Q: What does HSEsol give for Ba2TiSnO6 [Fm-3m, No. 225]?
A: The theoretical Eg (direct) is 4.464 eV.

Task: estimate the B1WC result for ZnHg3Se2Te2 [Cmm2] (remark: doubtful: the k-mesh, or the interpolation on it, may be too coarse).
Answer: theoretical Eg (direct) 0.414 eV

Task: estimate the HSE06 result for CsBr3 [R-3m, No. 166].
Answer: theoretical Eg (direct) 3.744 eV, C11 7.33 GPa, C12 5.48 GPa, C13 5.19 GPa, C33 9.47 GPa and C44 0.05 GPa

Q: What does DSH give for Bi2YS4Cl [C2/m]?
A: The theoretical Eg (direct) is 2.952 eV.

Task: estimate the GLLB-SC result for Mg4ZnCdO6 [C2, No. 5].
Answer: theoretical Eg (direct) 4.307 eV

Q: What does GW (G0W0 from PBEsol) give for ordered NaMg0.5Zn0.5F3 [R3, No. 146]?
A: The theoretical Eg (direct) is 9.256 eV.

Task: estimate the r²SCAN+D3(BJ) result for TiZrPtS6 [P3m1, No. 156] (under 3 GPa) (remark: doubtful: the gap is so narrow that the bands may be crossed or inverted).
Answer: theoretical Eg (direct) 0.240 eV

Q: What does HSE06 give for α-CdP2 (under 2 GPa)?
A: The theoretical Eg (direct) is 2.514 eV and the direction-averaged hole mass mh (harmonic mean) is 0.546 m₀.
As measured, CdP2 (P43212) at ambient pressure has a band gap of 2.06 eV (single crystal, 300 K).

Q: What does TASK give for C4H9NO2Se [P-1, No. 2]?
A: The theoretical Eg (direct) is 5.134 eV.

Task: estimate the r²SCAN result for Y3InS6 [Cmc2_1, No. 36] (-2.25% strain applied along the [100] axis).
Answer: theoretical Eg (direct) 2.523 eV

Q: What does HSE06 give for Na2TiF6 [P-31m, No. 162]?
A: The theoretical Eg (direct) is 7.129 eV.

Task: estimate the HSE06 result for Zn3Ga2Se6 [R3, No. 146] ((10-10)-plane biaxial strain: +2%).
Answer: theoretical Eg (direct) 2.146 eV

Task: estimate the SCAN result for SnTe [Pnma, No. 62].
Answer: theoretical Eg (direct) 0.683 eV
Experiment gives SnTe (NaCl type, Fm-3m) a band gap of 0.18 eV (at L).

Q: What does GW (G0W0 from HSE06) give for rhombohedral Ba2BiSbO6 ((0001)-plane biaxial strain: +0.5%)?
A: The theoretical Eg (direct) is 4.527 eV and the median photon energy hν for optical transitions is 9.207 eV.

Q: What does M06 give for BaLi2HfSe4 [I-42m]?
A: The theoretical Eg (direct) is 4.131 eV.

Q: What does AM05 give for NiAs-type MgTe ((0001)-plane biaxial strain: +4.5%)?
A: The theoretical Eg (direct) is 0.897 eV.
In experiments on unstrained MgTe (F-43m), the band gap is 3.6 eV.

Q: What does GLLB-SC give for Pb5CdSeTe5 [P3m1, No. 156] ((0001)-plane biaxial strain: -2.4%)?
A: The theoretical Eg (direct) is 1.164 eV.

Q: What does HSE06@PBE give for YAuO2 [P63/mmc] (+1% biaxial strain in the (0001) plane, other dimensions held)?
A: The theoretical Eg (direct) is 3.455 eV.

Q: What does r²SCAN give for B1 BeO?
A: The theoretical Eg (direct) is 9.625 eV.
Measurements on BeO (P63mc) find a band gap of 10.5 eV (300 K, average over anisotropy).

Q: What does SCAN+rVV10 give for H4Hg2N2BrCl [Pmm2, No. 25]?
A: The theoretical Eg (direct) is 2.664 eV.

Q: What does GGA-PBEsol give for BaCdS2O8 [R-3, No. 148] (at the lattice parameters of BaMnS2O8)?
A: The theoretical Eg (direct) is 4.860 eV.

Q: What does AM05 give for SrZrSbAsO8 [Cm, No. 8]?
A: The theoretical Eg (direct) is 2.999 eV.

Q: What does DD-r²SCANH give for UO3 [Pm-3m, No. 221]?
A: The theoretical Eg (direct) is 3.804 eV.
In experiments on UO3 (P21), the band gap is 2.17 eV (experimental value quoted from Idriss).

Task: estimate the rSCAN result for ordered Hg0.2Mg0.8S [I-4, No. 82].
Answer: theoretical Eg (direct) 2.916 eV

Task: estimate the PBEsol+SOC result for Y6O6TeS2 [P-31m, No. 162].
Answer: theoretical Eg (direct) 1.907 eV

Task: estimate the HSE06 result for Ba3Mg4Zn2Sb6 [P31m, No. 157] (uniaxial [11-20] strain of -2.4%, laterally clamped).
Answer: theoretical Eg (direct) 1.271 eV, direction-averaged hole mass mh (harmonic mean) 0.215 m₀, strain energy per atom 4.654 meV per atom and longitudinal stress in uniaxial tension (+) or compression (−) -1.982 GPa

Q: What does HSE06 give for LiCa2AgCl6 [R3, No. 146] (under 2 GPa)?
A: The theoretical Eg (direct) is 5.404 eV and the median photon energy hν for optical transitions is 10.94 eV.

Task: estimate the DD-RSH-CAM result for BaLaPSe [R3m].
Answer: theoretical Eg (direct) 1.786 eV

Task: estimate the DD-r²SCANH result for C28H20N2O2S2 [P2_1/c, No. 14].
Answer: theoretical Eg (direct) 2.784 eV

Task: estimate the GGA-PBEsol result for Hg3Mg5S7Se [P3m1] (-2% biaxial strain in the (0001) plane).
Answer: theoretical Eg (direct) 0.578 eV

Task: estimate the HSE06 result for Sr2CaBi2 [Cmc21] (+3% biaxial strain in the (001) plane).
Answer: theoretical Eg (direct) 0.306 eV

Q: What does TPSS give for SrTa2O6 [P4/mmm]?
A: The theoretical Eg (direct) is 2.811 eV.
In the lab, SrTa2O6 (orthorhombic, Pnma) shows a band gap of 4.4 eV.